Crystal; Space group; Case; Method; Remark; Computed energy band gap [eV]; lab value
Ba2B10O17; P-1; -; HSE06; it relaxed far from the starting structure; 7.50; -
Eu3In2P4; Pnnm; -; HSEsol; -; 0.29; band gap = 0.5 eV (approximate, from ln rho = Eg/2kT fit over 130-300 K, resistivity vs temperature)
α-disodium tetraborate; -; -; B3LYP; -; 6.57; -
cubic perovskite barium lithium fluoride; -; -; PBE0; -; 9.50; optical gap = 10.08 eV (single crystal, VUV absorption edge)
vacancy-ordered double perovskite cesium hexabromotellurate; Fm3̄m; -; r2SCANh; -; 2.72; optical gap = 1.9 eV (powder, absorption edge)
rocksalt holmium mononitride; -; -; r2SCANh; 4f levels left out; 0.94; HoN (Fm-3m): smallest direct gap = 1.48 eV (film, optical spectroscopy)
lillianite (Pb₃Bi₂S₆); -; -; HSE06; it relaxed far from the starting structure; 1.20; -
ICl; P21/c; -; PBE; it relaxed far from the starting structure; 2.01; -
CaZn2P2; P-3m1; on the r2SCAN structure; r2SCAN0; -; 2.35; -
chalcopyrite zinc tin diphosphide; I4̄2d; -; HSE06+D3; -; 1.90; band gap = 1.45 eV (chalcopyrite)
CuAlTe2; I-42d; -; r2SCAN+rVV10; -; 1.70; band gap = 2.06 eV (chalcopyrite, 300 K)
EuO; Fm-3m; on the r2SCAN structure; PBEsol-1/2; -; 0.00; band gap = 1.12 eV (rocksalt, 298 K)
monoclinic trisodium hexafluoroaluminate (Na₃AlF₆); P2₁/c; -; MS2; -; 7.41; -
rhombohedral sodium indate (NaInO₂); R3̄m; using the r²SCAN-relaxed structure; r2SCANh; -; 3.47; band gap = 3.9 eV (powder)
pyrochlore silver metaantimonate; -; -; HSE06; -; 2.14; optical gap = 2.3 eV (at room temperature, by spectroscopic ellipsometry, on a polished pressed pellet)
zinc-blende CdSe; F-43m; -; revPBE; -; 0.56; band gap = 1.7 eV (zincblende, 300 K)
ottemannite Sn2S3; Pnma; -; BEEF-vdW; -; 0.91; band gap = 1.09 eV
BaGa4Se7; Pc; on the r2SCAN+rVV10 structure; G₀W₀@HSE06; -; 3.24; band gap = 2.64 eV
Tl4PbTe3; I4/mcm; on the r2SCAN+rVV10 structure; HSE06; -; 0.37; band gap = 0.19 eV (tetragonal, single crystal, ellipsometry / UV-vis diffuse reflectance)
orthorhombic KGaSnSe₄; I222; -; LAK; -; 2.20; KGaSnSe4 (γ, cubic, Pa-3): band gap = 2.1 eV
H4B2O4; P21/c; -; r²SCAN; -; 5.22; -
orthorhombic Cu₃SbSe₃; Pnma; -; r2SCAN, corrected for spin-orbit coupling; -; 0.70; optical gap = 0.95 eV (roughly, from a Tauc plot for an indirect gap, at room temperature, by optical absorption, on a powder)
scheelite-type PbWO4; I41/a; on the r2SCAN structure; evGW0; -; 5.33; optical gap = 4.3 eV (exciton peak from polarized reflectivity)
samarium orthoaluminate perovskite; -; -; HSE06+D3; 4f levels left out; 6.24; -